Simulation summary

formula & space group & method & E$_{f}$ [eV per atom] & experiment \\
\hline
PrFeSb$_{3}$ (praseodymium iron antimonide) & No. 57 & r²SCAN & -0.53 & - \\
Ca$_{2}$FePtO$_{6}$ (calcium iron platinum oxide) & No. 14 & r2SCAN+U & -2.04 & - \\
IrGa3 & P42/mnm & r²SCAN & -0.38 & formation enthalpy = -0.427 eV/atom (298 K, direct synthesis calorimetry) \\
CsRbHfO3 & Cmcm & r²SCAN & -2.68 & - \\